Simulation summary

According to r²SCAN, WCSi (space group I4mm, #107) has a DOS near E_F (about ±0.2 eV) of 0.583 states/eV per atom, a ⟨v_F⟩ of 5.019 10⁵ m/s, a polarization-averaged intraband plasma energy of 6.150 eV, an in-plane Drude plasma frequency of 6.669 eV, an unscreened plasma frequency along c of 4.951 eV and an orientation-averaged ρλ product of 7.509 10⁻¹⁶ Ω m².
According to r²SCAN, hexagonal HfB2 has a DOS near E_F (about ±0.2 eV) of 0.097 states/eV per atom.
At the PBEsol level, Cd3Se2Te (space group P-3m1, #164) shows a DOS near E_F (about ±0.2 eV) of 0.248 states/eV per atom, a modulus of rigidity (Hill average) of 27.54 GPa, an E_Hill of 72.51 GPa, an elastic tensor component C11 of 99.12 GPa, an elastic tensor component C12 of 47.21 GPa and an elastic tensor component C13 of 50.17 GPa.
At the PBEsol level, IrRu (space group P-3m1, #164) shows a DOS near E_F (about ±0.2 eV) of 0.846 states/eV per atom, a ⟨v_F⟩ of 5.404 10⁵ m/s, a polarization-averaged intraband plasma energy of 7.993 eV, an in-plane Drude plasma frequency of 8.411 eV, an unscreened plasma frequency along c of 7.086 eV and an orientation-averaged ρλ product of 5.167 10⁻¹⁶ Ω m².
At the PBEsol level, AlMoWNi (space group F-43m, #216) shows a DOS near E_F (about ±0.2 eV) of 0.843 states/eV per atom, a ⟨v_F⟩ of 3.063 10⁵ m/s, a modulus of rigidity (Hill average) of 50.47 GPa, an E_Hill of 140.8 GPa, an elastic tensor component C11 of 256.1 GPa and an elastic tensor component C12 of 206.0 GPa.
According to PBE, LaLiSi3 (space group I4mm) (on the lattice of LaRhSi3) has a DOS near E_F (about ±0.2 eV) of 0.386 states/eV per atom.
At the LDA level, VZrB2 (space group P4/mmm, #123) shows a DOS near E_F (about ±0.2 eV) of 0.374 states/eV per atom and a ⟨v_F⟩ of 6.211 10⁵ m/s.
According to PBEsol, hexagonal PdTe has a DOS near E_F (about ±0.2 eV) of 0.499 states/eV per atom, a ⟨v_F⟩ of 5.886 10⁵ m/s, a polarization-averaged intraband plasma energy of 5.911 eV, an in-plane Drude plasma frequency of 5.399 eV, an unscreened plasma frequency along c of 6.820 eV and an orientation-averaged ρλ product of 9.372 10⁻¹⁶ Ω m².
At the PBE level, RuAl (space group P63/mmc) shows a DOS near E_F (about ±0.2 eV) of 0.700 states/eV per atom and a ⟨v_F⟩ of 4.441 10⁵ m/s.
According to AM05, fluorite-type Al2Au (+2% biaxial strain in (001), no Poisson relaxation) has a DOS near E_F (about ±0.2 eV) of 0.304 states/eV per atom, a ⟨v_F⟩ of 10.91 10⁵ m/s, a strain energy per atom of 11.09 meV per atom and an average in-plane stress (σ_xx + σ_yy)/2 (tensile > 0) of 4.635 GPa.
At the LDA level, W (-3% biaxial strain in (001), no Poisson relaxation) shows a DOS near E_F (about ±0.2 eV) of 0.473 states/eV per atom, a ⟨v_F⟩ of 8.840 10⁵ m/s, a polarization-averaged intraband plasma energy of 8.718 eV, an in-plane Drude plasma frequency of 8.790 eV, an unscreened plasma frequency along c of 8.574 eV and an orientation-averaged ρλ product of 6.667 10⁻¹⁶ Ω m². Experiment gives W (Im-3m) a product of resistivity and mean free path of 10.1 10⁻¹⁶ Ω m² (film, by Fuchs' model, Fuchs-Sondheimer fit of resistivity against thickness). Experiment gives unstrained W (Im-3m) a plasma energy of 7 eV (infrared surface-wave interferometry) and a plasma energy of 6.4 eV.
According to r²SCAN, CuRuTi2 (space group P4mm, #99) has a DOS near E_F (about ±0.2 eV) of 0.896 states/eV per atom, a ⟨v_F⟩ of 2.756 10⁵ m/s, a polarization-averaged intraband plasma energy of 3.990 eV, an in-plane Drude plasma frequency of 3.794 eV, an unscreened plasma frequency along c of 4.356 eV and an orientation-averaged ρλ product of 10.24 10⁻¹⁶ Ω m².
At the PBE level, AlNi (space group P-6m2, #187) shows a DOS near E_F (about ±0.2 eV) of 0.394 states/eV per atom and a ⟨v_F⟩ of 6.084 10⁵ m/s.
At the r²SCAN level, Ta3HfC4 (space group P4/mmm, #123) (using the HfZr3C4 cell parameters) shows a DOS near E_F (about ±0.2 eV) of 0.335 states/eV per atom.
At the LDA level, fluorite-type PtGa2 (space group Fm-3m) (-2% biaxial strain in the (110) plane) shows a DOS near E_F (about ±0.2 eV) of 0.385 states/eV per atom and a ⟨v_F⟩ of 10.27 10⁵ m/s.
According to r²SCAN, Cu3Au-type SnPt3 has a DOS near E_F (about ±0.2 eV) of 0.286 states/eV per atom and a ⟨v_F⟩ of 3.237 10⁵ m/s.
At the PBEsol level, β-AlLi (at p = 10 GPa) shows a DOS near E_F (about ±0.2 eV) of 0.161 states/eV per atom, a ⟨v_F⟩ of 5.242 10⁵ m/s and an orientation-averaged ρλ product of 32.29 10⁻¹⁶ Ω m².
According to PBEsol, TiWRhCu (space group P4mm) has a DOS near E_F (about ±0.2 eV) of 0.742 states/eV per atom, a ⟨v_F⟩ of 2.705 10⁵ m/s, a polarization-averaged intraband plasma energy of 3.689 eV, an in-plane Drude plasma frequency of 3.975 eV, an unscreened plasma frequency along c of 3.037 eV and an orientation-averaged ρλ product of 12.35 10⁻¹⁶ Ω m².
According to PBE, SrIn4 (space group I4/mmm) has a DOS near E_F (about ±0.2 eV) of 0.287 states/eV per atom.
According to PBE, Al (space group Fm-3m) (-0.8% biaxial strain in the (111) plane) has a DOS near E_F (about ±0.2 eV) of 0.389 states/eV per atom, a ⟨v_F⟩ of 14.99 10⁵ m/s, a polarization-averaged intraband plasma energy of 12.40 eV, an in-plane Drude plasma frequency of 12.31 eV, an unscreened plasma frequency along c of 12.59 eV and an orientation-averaged ρλ product of 5.064 10⁻¹⁶ Ω m². In experiments on unstrained Al (Fm-3m), the plasma energy is 12.3 eV (Drude fit to optical data), the plasma energy is 14.8 eV, the plasma energy is 15 eV and the product of resistivity and mean free path is 7.6 10⁻¹⁶ Ω m² (single crystal, by Fuchs' model, residual resistivity against thickness).
According to r²SCAN, Cu2TaTi (space group Pmmm, #47) has a DOS near E_F (about ±0.2 eV) of 0.865 states/eV per atom, a ⟨v_F⟩ of 4.005 10⁵ m/s, a modulus of rigidity (Hill average) of 55.32 GPa, an E_Hill of 149.2 GPa, a polarization-averaged intraband plasma energy of 5.967 eV and an orientation-averaged ρλ product of 7.176 10⁻¹⁶ Ω m².
At the PBEsol level, Pd2Ti (space group I4/mmm, #139) shows a DOS near E_F (about ±0.2 eV) of 0.673 states/eV per atom and a ⟨v_F⟩ of 3.370 10⁵ m/s.
According to PBEsol, WMoC (space group I-4m2) has a DOS near E_F (about ±0.2 eV) of 0.411 states/eV per atom, a modulus of rigidity (Hill average) of 192.1 GPa, an E_Hill of 479.6 GPa, an elastic tensor component C11 of 714.9 GPa, an elastic tensor component C12 of 112.3 GPa and an elastic tensor component C13 of 174.0 GPa.
At the PBEsol level, cubic Laves phase Ni2La shows a DOS near E_F (about ±0.2 eV) of 0.592 states/eV per atom, a modulus of rigidity (Hill average) of 34.09 GPa, an E_Hill of 93.21 GPa, an elastic tensor component C11 of 155.2 GPa, an elastic tensor component C12 of 97.82 GPa and an elastic tensor component C44 of 38.25 GPa.
At the LDA+SOC level, W2Ti (space group P-3m1, #164) shows a DOS near E_F (about ±0.2 eV) of 1.044 states/eV per atom and a ⟨v_F⟩ of 3.626 10⁵ m/s.
At the LDA level, HfAu2Al (space group Fm-3m) (on the lattice of HfAu2In) shows a DOS near E_F (about ±0.2 eV) of 0.320 states/eV per atom and a ⟨v_F⟩ of 7.789 10⁵ m/s.
According to r²SCAN, RuO2 (space group P42/mnm, #136) (uniaxially strained by +2.25% along [110], zero transverse strain) has a DOS near E_F (about ±0.2 eV) of 0.514 states/eV per atom, a polarization-averaged intraband plasma energy of 3.398 eV, an orientation-averaged ρλ product of 13.76 10⁻¹⁶ Ω m², a strain energy per atom of 8.337 meV per atom and a uniaxial tensile stress (negative in compression) of 11.13 GPa. In the lab, unstrained RuO2 (P42/mnm) shows a plasma energy of 5.22 eV (Drude term of Drude-Lorentz fit, bulk).
According to r²SCAN, AuGa2 (space group Fm-3m) (-1.5% biaxial strain in the (001) plane) has a DOS near E_F (about ±0.2 eV) of 0.289 states/eV per atom, a ⟨v_F⟩ of 11.48 10⁵ m/s and an average in-plane stress (σ_xx + σ_yy)/2 (tensile > 0) of -1.184 GPa.
According to AM05, GaInPSb (space group P4mm, #99) has a DOS near E_F (about ±0.2 eV) of 0.355 states/eV per atom and a ⟨v_F⟩ of 8.271 10⁵ m/s.
At the PW91+SOC level, Mo shows a DOS near E_F (about ±0.2 eV) of 0.625 states/eV per atom and a ⟨v_F⟩ of 7.949 10⁵ m/s.
According to WC, AlCu2Ru (space group F-43m, #216) (remark: doubtful) has a DOS near E_F (about ±0.2 eV) of 0.362 states/eV per atom.
According to LDA, MoTa (space group P4/nmm, #129) has a DOS near E_F (about ±0.2 eV) of 0.583 states/eV per atom and a ⟨v_F⟩ of 7.363 10⁵ m/s.